Computed values

- RuGeS in Pmn21, Mn substituting for Ru, 25% Mn: r2SCAN a 3.018 Å, unit cell dimension b 5.282 Å, unit cell dimension c 6.079 Å, average distance from the dopant site to its 6 nearest neighbors 2.445 Å, volume change per atom 1.325 %
- α-LaC2(001), 13.1 Å film: PBE+rVV10L computed Eg 0.00 eV [experiment: bulk LaC2 (I4/mmm): band gap = 0 eV (a metal, no gap)]
- ordered KMgSb0.75As0.25 in I4mm, no. 107: HSE06 computed Eg 1.96 eV
- Sn4Se5S3 in Cm: LDA computed Eg 0.25 eV
- Zr-Au-Pb compound Zr3Au4Pb2 in P-62m, no. 189: PBE average DOS within approximately ±0.4 eV of the Fermi level 0.475 states/eV per atom
- B2 CoAl in Pm-3m, (110) surface, 12.0 Å film: PBE WF 5.02 eV
- ordered Sr1.5Ca1.5Hg2 in Amm2, no. 38: PET-OMAD-S (machine-learned potential) incompressibility 28 GPa
- MgCu2-type SrPt2, Au-for-Pt substitution (Au_{Pt}), 1 in 16: PBEsol average DOS within approximately ±0.4 eV of the Fermi level 0.566 states/eV per atom
- La-Sn compound La5Sn3 in P63/mcm, no. 193, neutral La monovacancy (V_{La}) (15-fold site), 32-atom cell, La-rich: PBEsol formation energy E_f 2.23 eV
- GaSBr in Pmmn, no. 59, freestanding sheet, 2 layers: MS2 computed Eg 1.78 eV
- GaAl5P2As4 in Cm, no. 8: PBE longitudinal sound velocity vl (polycrystalline) 6.077 km s⁻¹, transverse wave speed cT in a polycrystalline solid 3.499 km s⁻¹, Debye temperature derived from elastic moduli 409.0 K
- Nb2CS2, freestanding sheet: r2SCAN average DOS within approximately ±0.4 eV of the Fermi level 0.286 states/eV per atom